- Sc4RhAg3 (P4/mmm, No. 123): PET-OMAD-S (machine-learned potential) C44 51.30 GPa, polycrystalline Poisson's ratio ν (Hill average) 0.345, longitudinal sound velocity vl (polycrystalline) 4.525 km/s, transverse sound velocity vt of the polycrystalline aggregate 2.200 km/s, ΘD (elastic) 278.5 K
- Rb5AgO2S (P4/mmm, No. 123): MACE-MPA-0 (machine-learned potential) C44 6.32 GPa, polycrystalline Poisson's ratio ν (Hill average) 0.311, longitudinal sound velocity vl (polycrystalline) 3.345 km/s, transverse sound velocity vt of the polycrystalline aggregate 1.750 km/s, ΘD (elastic) 182.3 K
- BaMgAg2As2O8 (P-3): MACE-MPA-0 (machine-learned potential) C44 25.34 GPa, polycrystalline Poisson's ratio ν (Hill average) 0.333, longitudinal sound velocity vl (polycrystalline) 4.524 km/s, transverse sound velocity vt of the polycrystalline aggregate 2.264 km/s, ΘD (elastic) 311.9 K
- AgSbSn (R-3m, No. 166): PET-OMat-S (machine-learned potential) (remark: doubtful: it relaxed to a cell whose proportions differ from the given one's by over 8%) C44 14.01 GPa, polycrystalline Poisson's ratio ν (Hill average) 0.432, longitudinal sound velocity vl (polycrystalline) 2.986 km/s, transverse sound velocity vt of the polycrystalline aggregate 1.032 km/s, ΘD (elastic) 116.8 K
- Ir2ZnGa (Fm-3m, No. 225): DFT (PBEsol) C44 124.2 GPa, polycrystalline Poisson's ratio ν (Hill average) 0.311, longitudinal sound velocity vl (polycrystalline) 4.978 km/s, transverse sound velocity vt of the polycrystalline aggregate 2.607 km/s, ΘD (elastic) 364.2 K
- Sc4PtAg2Ga (R-3m, No. 166): PET-OMat-S (machine-learned potential) C44 31.46 GPa, polycrystalline Poisson's ratio ν (Hill average) 0.330, longitudinal sound velocity vl (polycrystalline) 4.409 km/s, transverse sound velocity vt of the polycrystalline aggregate 2.221 km/s, ΘD (elastic) 276.3 K
- Fe6IrSi (R-3m, No. 166): DFT (r2SCAN) C44 52.33 GPa, largest on-site spin moment 2.934 Bohr magnetons, polycrystalline Poisson's ratio ν (Hill average) 0.338, longitudinal sound velocity vl (polycrystalline) 5.290 km/s, transverse sound velocity vt of the polycrystalline aggregate 2.618 km/s, ΘD (elastic) 381.1 K
- In2Al3AsBi4 (R3m, No. 160): DFT (PBEsol) C44 17.88 GPa, polycrystalline Poisson's ratio ν (Hill average) 0.301, longitudinal sound velocity vl (polycrystalline) 3.324 km/s, transverse sound velocity vt of the polycrystalline aggregate 1.773 km/s, ΘD (elastic) 185.2 K
- ZrCrAl6 (P4/mmm, No. 123): PET-OMat-S (machine-learned potential) C44 86.68 GPa, polycrystalline Poisson's ratio ν (Hill average) 0.182, longitudinal sound velocity vl (polycrystalline) 7.357 km/s, transverse sound velocity vt of the polycrystalline aggregate 4.589 km/s, ΘD (elastic) 597.0 K
- AuInSTe (R3m, No. 160): PET-OMat-S (machine-learned potential) C44 7.56 GPa, polycrystalline Poisson's ratio ν (Hill average) 0.430, longitudinal sound velocity vl (polycrystalline) 2.913 km/s, transverse sound velocity vt of the polycrystalline aggregate 1.018 km/s, ΘD (elastic) 110.7 K
- BeHg3STe3 (R3m): SevenNet-0 (machine-learned potential) C44 8.52 GPa, polycrystalline Poisson's ratio ν (Hill average) 0.386, longitudinal sound velocity vl (polycrystalline) 2.787 km/s, transverse sound velocity vt of the polycrystalline aggregate 1.200 km/s, ΘD (elastic) 129.5 K
- Sc4AsO4 (I4/m, No. 87): MACE-MPA-0 (machine-learned potential) C44 72.85 GPa, polycrystalline Poisson's ratio ν (Hill average) 0.273, longitudinal sound velocity vl (polycrystalline) 7.177 km/s, transverse sound velocity vt of the polycrystalline aggregate 4.012 km/s, ΘD (elastic) 558.4 K
- Pt (Fm-3m, No. 225): DFT (PBEsol) C44 74.84 GPa, polycrystalline Poisson's ratio ν (Hill average) 0.396, longitudinal sound velocity vl (polycrystalline) 4.172 km/s, transverse sound velocity vt of the polycrystalline aggregate 1.735 km/s, ΘD (elastic) 236.7 K [experiment: C44 76.5 GPa (fcc), Poisson's ratio 0.38 (polycrystal, 295 K), longitudinal speed of sound 3.96 km/s (298 K), transverse speed of sound 1730 m/s (293 K), Debye temperature 234 K (fcc, bulk value)]
- CaAgAs (P63mc, No. 186): SevenNet-l3i5 (machine-learned potential) C44 25.74 GPa, polycrystalline Poisson's ratio ν (Hill average) 0.312, longitudinal sound velocity vl (polycrystalline) 3.939 km/s, transverse sound velocity vt of the polycrystalline aggregate 2.060 km/s, ΘD (elastic) 242.7 K [experiment: CaAgAs (P-62m): Debye temperature 278 K (single crystal, calorimetric, low-temperature Cp/T fit with T^3 and T^5 terms)]
- YFe2C2 (I4/mmm, No. 139): PET-OMat-S (machine-learned potential) C44 56.19 GPa, polycrystalline Poisson's ratio ν (Hill average) 0.279, longitudinal sound velocity vl (polycrystalline) 6.342 km/s, transverse sound velocity vt of the polycrystalline aggregate 3.509 km/s, ΘD (elastic) 518.2 K
- Nb4ZnSnC2 (P-6m2, No. 187): PET-OMat-S (machine-learned potential) C44 90.33 GPa, polycrystalline Poisson's ratio ν (Hill average) 0.265, longitudinal sound velocity vl (polycrystalline) 5.762 km/s, transverse sound velocity vt of the polycrystalline aggregate 3.259 km/s, ΘD (elastic) 433.3 K